First-principles data

trigonal Ba3ScHf2O9 [P-3m1] by HSE -> D(E) averaged from about 0.4 eV below to about 0.4 eV above E_F 0.481 states/eV per atom
orthorhombic Sn4C2PSe [Amm2] by HSE12 -> D(E) averaged from about 0.4 eV below to about 0.4 eV above E_F 0.149 states/eV per atom
Ba2Ag3ZnAl4 [P-4m2] by HSE -> D(E) averaged from about 0.4 eV below to about 0.4 eV above E_F 0.501 states/eV per atom
B2 NiAl [Pm-3m], In substituting for Ni, 1 in 16 by HISS -> D(E) averaged from about 0.4 eV below to about 0.4 eV above E_F 0.252 states/eV per atom
Ba2Pd6CuP [R-3m] by HISS -> D(E) averaged from about 0.4 eV below to about 0.4 eV above E_F 0.213 states/eV per atom
trigonal Ag2V3S6Se [P31m], neutral antisite Ag on the vanadium sublattice, 36-atom cell by TM -> D(E) averaged from about 0.4 eV below to about 0.4 eV above E_F 0.330 states/eV per atom
tetragonal TiHfCN [P4mm] by r2SCAN-L -> D(E) averaged from about 0.4 eV below to about 0.4 eV above E_F 0.295 states/eV per atom
Mg15Y [P-6m2], Pb substituting for Mg (site 1 of 5), 1 in 45 by HSE -> D(E) averaged from about 0.4 eV below to about 0.4 eV above E_F 0.412 states/eV per atom
L10 NbIr, Lu on the Nb site, 6.25% Lu by HSE -> D(E) averaged from about 0.4 eV below to about 0.4 eV above E_F 0.656 states/eV per atom
tetragonal ScPt2Ag [I4/mmm], Ta on the Sc site, 1 in 8 by HSE -> D(E) averaged from about 0.4 eV below to about 0.4 eV above E_F 0.286 states/eV per atom
cubic Co2AlGe [Fm-3m], Ga on the Al site, 1 in 8 by HSEsol -> D(E) averaged from about 0.4 eV below to about 0.4 eV above E_F 0.227 states/eV per atom, near-E_F spin polarization 7.27 %, net μ_spin per cell 13.08 Bohr magnetons, maximum local spin moment 1.012 Bohr magnetons
rhombohedral Ca2BiSb [R3m], neutral Bi interstitial, 32-atom cell by r2SCAN+SOC -> D(E) averaged from about 0.4 eV below to about 0.4 eV above E_F 0.306 states/eV per atom
tetragonal Ba2La4Sb3O2 [I4/mmm] by r²SCAN -> D(E) averaged from about 0.4 eV below to about 0.4 eV above E_F 0.429 states/eV per atom
tetragonal ScFeGe [P4/nmm] by HSE12 -> D(E) averaged from about 0.4 eV below to about 0.4 eV above E_F 0.278 states/eV per atom, near-E_F spin polarization -51.18 %, maximum local spin moment 3.095 Bohr magnetons; vs measured: ScFeGe (P-62m): ordered moment 0.53 μB (for Fe, at 4 K, by neutron diffraction, on a single crystal)
BaAg6In6 [C2/m] by r²SCAN -> D(E) averaged from about 0.4 eV below to about 0.4 eV above E_F 0.301 states/eV per atom
monoclinic MgPb5Cu4In4 [C2/m] by GGA-PBEsol -> D(E) averaged from about 0.4 eV below to about 0.4 eV above E_F 0.390 states/eV per atom
hexagonal MgYAu2 [P6_3/mmc] by GGA-PBEsol -> D(E) averaged from about 0.4 eV below to about 0.4 eV above E_F 0.530 states/eV per atom
triclinic Fe9Al8In4 [P1] by HSE03 -> D(E) averaged from about 0.4 eV below to about 0.4 eV above E_F 0.251 states/eV per atom, near-E_F spin polarization -22.00 %, maximum local spin moment 2.778 Bohr magnetons
hexagonal ZrNb2N3 [P-6m2], C on the N site (site 1 of 3), 1 in 24 by GGA-PBEsol -> D(E) averaged from about 0.4 eV below to about 0.4 eV above E_F 0.304 states/eV per atom
trigonal La3RhAl3Ge2 [P31m], neutral N interstitial, 27-atom cell by LAK -> D(E) averaged from about 0.4 eV below to about 0.4 eV above E_F 0.393 states/eV per atom
In5GaS8 [I-4], neutral Ga interstitial, 28-atom cell by MVS -> D(E) averaged from about 0.4 eV below to about 0.4 eV above E_F 0.145 states/eV per atom
tetragonal CaAgAl6 [P4/mmm], Ga on the Al site (4-fold site), 1 in 24 by r²SCAN -> D(E) averaged from about 0.4 eV below to about 0.4 eV above E_F 0.233 states/eV per atom
monoclinic Pd3Ni3Ag2Sn4 [P2/m], neutral Pd-site vacancy (14-fold site), 24-atom cell by HSE -> D(E) averaged from about 0.4 eV below to about 0.4 eV above E_F 0.276 states/eV per atom
tetragonal Ta3Nb4 [I4/mmm], Mo on the Ta site (site 1 of 2), 1 in 15 by BEEF-vdW -> D(E) averaged from about 0.4 eV below to about 0.4 eV above E_F 1.386 states/eV per atom